First-principles data

compound, symmetry, system, theory, remark, formation energy per atom [eV atom⁻¹], experiment
PtCu5, P4/mmm, -, r2SCAN+SOC, -, -0.05, -
Hf2VWNi2Si6, Cm, -, r2SCAN, -, -0.40, -
VCo2Ga, Fm-3m, -, PET-OMat-S (machine-learned potential), -, -0.31, "formation enthalpy -113.6 kJ/mol (powder, 298 K, high-temperature direct synthesis calorimetry)"
Ca2LaRuO6, P-1, -, MACE-MPA-0+D3(BJ) (machine-learned potential), doubtful, -2.59, -
LaPd2Sb, Fm-3m, -, PBEsol, -, -0.79, -
SrHgS2O8, R-3, -, PBEsol+D3(BJ), doubtful: it includes the strain energy of another functional's geometry, -1.75, -
Y3GaO6, R3, -, r2SCAN+D3(BJ)-ATM, -, -3.37, -
Re3Cr2, P4/mmm, -, r2SCAN, -, 0.15, -
Pd3Co4Ru, Cm, -, PBEsol, -, 0.14, -
K5PtAgO2, P4/mmm, -, revTPSS, -, -0.55, -
C44H34N2O6, P-1, -, LDA, doubtful: it includes the strain energy of another functional's geometry, -0.20, -
MoTlF6, Fm-3m, -, r2SCAN, -, -2.53, -
Sc2Pt6B, Fm-3m, -, SCAN, doubtful: it includes the strain energy of another functional's geometry, -1.09, -
RuRh4Si5, Cmmm, -, RPA@PBEsol, doubtful: it includes the strain energy of another functional's geometry, -0.49, -
Si2BGe, C2/m, -, BLYP, doubtful: a label or description may not fit the structure that was computed, 0.90, -
Ti3Ru, Immm, -, HSE06, doubtful: it includes the strain energy of another functional's geometry, -0.50, -
VMo3B4, Cmc2_1, Cmc21 order with 50% unlike pairs, r2SCAN, -, -0.60, -
Sn3TeSe5, R3, -, r2SCAN+D3(BJ), -, -0.38, -
Pb2Hg3SeTe4, I4mm, -, r2SCAN, -, -0.20, -
Co4IrAl5, P4/mmm, -, MS-B86bl, doubtful: it includes the strain energy of another functional's geometry, -0.71, -
CdV2O4, Cmcm, -, optPBE-vdW, not the ground state; doubtful: it includes the strain energy of another functional's geometry, -2.03, -
Fe4CoSi2, R-3m, -, BEEF-vdW, doubtful: it includes the strain energy of another functional's geometry, -0.30, -
VMoB, Cmcm, -, BEEF-vdW, doubtful: it includes the strain energy of another functional's geometry, -0.51, -
Al2Ti2O7, C2/m, -, PBEsol, -, -2.98, -